Simulation summary

When GaAlP2 (space group P3m1) is calculated with GFN1-xTB (tight binding), the bulk modulus B is 69 GPa. We ran PBE on NiCoPd2 (space group Fm-3m, No. 225) (under 6 GPa) and found that its net magnetic moment μ is 0.8 μB per atom. When GaV2Mg3 (space group Fd-3m, No. 227) is calculated with PBE, the formation enthalpy is 0.0 eV atom⁻¹. We ran PBEsol on ordered Cd0.75Zn0.25S (space group Cm, No. 8) (ε_[100] = +2.4%, uniaxial) and found that its effective mass of electrons is 0.13 m_0. We ran PBEsol on Ga3AlCdMgO8 (space group R3m, No. 160) and found that its calculated band gap is 2.5 eV. When Co6TiGe6 (space group P6/mmm, No. 191) (-3.6% (11-20) biaxial strain, out-of-plane dimension fixed) is calculated with PBEsol (remark: doubtful), the total energy per atom referenced to zero strain is 58.93 meV per atom. We ran PBEsol on alpha-cristobalite SiO2 (under 12 GPa) (remark: without LO-TO splitting) and found that its top zone-centre optical mode is 1126 1/cm. When SiO2 (P41212) at ambient pressure is measured, the highest zone-centre phonon is 1196 cm⁻¹ (powder, infrared spectroscopy). We ran PBE+D3(BJ) on InTe (space group P6_3/mmc, No. 194) (-3.6% (0001) biaxial strain, out-of-plane dimension fixed) and found that its mean nearest-neighbor separation is 2.789 Å, its shortest In–neighbor distance in the first coordination shell is 2.758 Å and its longest In–X distance (X = first-shell neighbor) is 2.820 Å. We ran PBE on Al2MnMoHf2 (space group Amm2, No. 38) and found that its net magnetic moment μ is 0.2 μB per atom. We ran AM05 on L12 AlPt3 (+1.6% (001) biaxial strain, out-of-plane dimension fixed) and found that its near-Fermi-level density of states (DOS, window half-width ≈ 0.2 eV) is 0.723 states/eV per atom and its average electron speed at the Fermi level is 3.726 10⁵ m/s. We ran EAM (force field) on NiPdFe2 (space group P4/mmm, No. 123) (remark: doubtful: it relaxed to a cell whose proportions differ from the given one's by over 8%) and found that its bulk modulus B is 152 GPa. We ran vdW-DF-cx on V5TaN6 (space group P-6m2, No. 187) and found that its near-Fermi-level density of states (DOS, window half-width ≈ 0.4 eV) is 0.178 states/eV per atom. When AlGa2ScN4 (space group Pm, No. 6) (uniaxial ε_[010] = +2%, ε_⊥ = 0) is calculated with PBE, the total energy per atom referenced to zero strain is 4.151 meV per atom and the uniaxial stress σ (positive in tension) is 5.530 GPa. When ZnCaMgO3 (space group P3m1, No. 156) is calculated with MACE-MPA-0 (machine-learned potential), the atomic volume is 14 Å3/atom. When Ta2LiKO6 (space group R3, No. 146) (under 1.5 GPa) is calculated with HSE06@PBE, the calculated band gap is 4.5 eV. When alpha-Bi2Mg3 is calculated with PET-OMat-S (machine-learned potential), the atomic volume is 29 Å3/atom. When GeSi5 (space group P3m1, No. 156) ((0001) biaxial strain, ε = +1%) is calculated with GFN1-xTB (tight binding), the effective mass of electrons is 0.32 m_0. When Bi4Cd3Gd2 (space group Cmce, No. 64) is calculated with PBE+U, the calculated band gap on the k-point mesh, which may exceed the true gap (0 if below 0.1 eV) is 0.00 eV. We ran PBE on GaIn2Sb3 (space group P3m1, No. 156) (remark: without LO-TO splitting) and found that its top zone-centre optical mode is 183 1/cm. When MgAl2HfO6 (space group Pmma) (Pmma order with 33% unlike pairs) is calculated with MACE-MPA-0 (machine-learned potential), the atomic volume is 10 Å3/atom. When FeSb (space group Cmcm) (+1% biaxial strain in the (001) plane, other dimensions held) is calculated with rSCAN, the net magnetic moment μ is 0.0 μB per atom. We ran HSE06 on In3GaP4 (space group P-43m) and found that its calculated minimum vertical band gap is 1.468 eV. In the lab, In0.75Ga0.25P (P63mc) shows a band gap of 1.6 eV (nanostructure, 10 K, photoluminescence assigned to band-to-band emission). When CdAu2GeSe4 (space group I-42m, No. 121) is calculated with PBE, the mass density is 6.869 g/cc, the mean nearest-neighbor separation is 2.530 Å, the length of lattice vector a is 6.016 Å, the c is 11.95 Å and the avg. NN distance at the Au site (4 neighbors) is 2.615 Å. We ran r2SCAN on an atomically thin sheet of PtSnSe4 (in-plane strain: +2%, biaxial) and found that its total energy per atom referenced to zero strain is 8.812 meV per atom and its average in-plane stress σ_2D (+ tensile, − compressive) is 1.745 N/m. When simple cubic Sn (under 4 GPa) is calculated with PET-OMat-S (machine-learned potential), the atomic volume is 27 Å3/atom. Experiment gives Sn (I41/amd) at ambient pressure a volume of 27.06 Å³/atom (298 K, diffraction). When Zn2PCl (space group P3m1, No. 156) is calculated with PBE+D3(BJ), the bulk modulus B is 39 GPa. When SnCsClIBr (space group P4/mmm, No. 123) (ε_[100] = -1.2%, uniaxial) is calculated with r2SCAN, the effective mass of electrons is 0.09 m_0. We ran PBEsol on sederholmite (NiSe) (under 3 GPa) and found that its near-Fermi-level density of states (DOS, window half-width ≈ 0.2 eV) is 0.596 states/eV per atom and its average electron speed at the Fermi level is 4.483 10⁵ m/s. When ordered Ge0.75Si0.25O2 (space group Cmmm, No. 65) ((100) biaxial strain, ε = +0.5%) is calculated with PBE, the static dielectric constant κ is 15. When ordered Sn0.5Ge0.5 (space group P6_3mc, No. 186) (under 6 GPa) is calculated with PBEsol, the ΔH relative to Pmma is -18.20 meV per atom. We ran HSE06@PBE on ordered Cd0.25Zn0.75Se (space group P-43m, No. 215) and found that its calculated band gap is 2.0 eV. Experiment gives Cd0.25Zn0.75Se (alloy, F-43m) a band gap of 2.46 eV (film, 15 K, photoluminescence). We ran PBEsol on cubic SrF2 (space group Fm-3m, No. 225) and found that its calculated minimum vertical band gap is 6.707 eV.